According to PBEsol, cubic Li$_2$S (110) (16.0 Å thick film) has a calculated smallest direct gap of 3.382 eV.
According to HSE06, BaSn2Te3 (P-3m1) has a calculated smallest direct gap of 1.071 eV and a hole mass (harmonic mean over directions) of 0.181 m_e.
According to rev-vdW-DF2, Cd$_3$Zn$_3$S$_4$Se$_2$ (C2, #5) has a calculated smallest direct gap of 1.058 eV.
At the r2SCAN+D3(BJ)-ATM level, a (110) slab of strontium calcium sulfide (Sr$_3$CaS$_4$) (P4/mmm, #123) (8.8 Å thick film) shows a calculated smallest direct gap of 2.988 eV.
Experiment gives TiS3 (P21/m) a band gap of 1.0 eV and a hole mass of 0.95 m_e (along b, nano-ARPES). At the HISS level, titanium sulfide (TiS$_3$) (Cmcm, #63) shows a calculated smallest direct gap of 1.356 eV and a hole mass (harmonic mean over directions) of 0.588 m_e.
At the HSE06 level, Ga$_3$PAs$_2$ (C222$_1$, #20) shows a calculated smallest direct gap of 1.740 eV.
In experiments on bulk Ge2SSe (alloy, Pnma), the smallest direct gap is 1.38 eV (polarised absorption and photoreflectance). At the PBE0@PBE level, a two-dimensional structure of Ge$_2$SSe (Pmc2$_1$, #26) (2L) shows a calculated smallest direct gap of 2.244 eV.
According to HISS, TiGeN$_2$O (010) (Cc, #9) (12.0 Å thick film) has a calculated smallest direct gap of 3.792 eV.